Calculated properties

With r2SCAN for the defects, against the other code's G0W0 band edges, we obtain for Ruddlesden-Popper Ba2ZrO4 in I4/mmm a p-type doping limit above G0W0's valence-band top of 1.26 eV and a n-type doping limit below G0W0's conduction-band bottom of -0.26 eV.
Calculations on Y₂Ru₂Sn in #71 with DFT-r2SCAN yield a shear modulus of 41 GPa and a Young's modulus of 109 GPa.
Calculations on PbSn₂WSe₅ in #7 with HSE06+D3 yield a calculated band gap of 0.74 eV.
With DFT-HSE06, we obtain for In₄GaAs₅ in #5 a calculated least direct gap of 0.46 eV, a calculated band gap with spin-orbit coupling of 0.35 eV, a density of 5.50 g/cm³ and an energy above competing phases of 10 meV/atom. As measured, Ga0.2In0.8As (alloy, F-43m) has a band gap of 0.51 eV (film, 300 K, direct; epitaxial single crystal on (100) GaAs, n = 1e17-1e18 cm-3, electroreflectance). As measured, In0.8Ga0.2As (alloy, zinc blende, F-43m) has a band gap of 0.51 eV (film, 300 K, photoluminescence).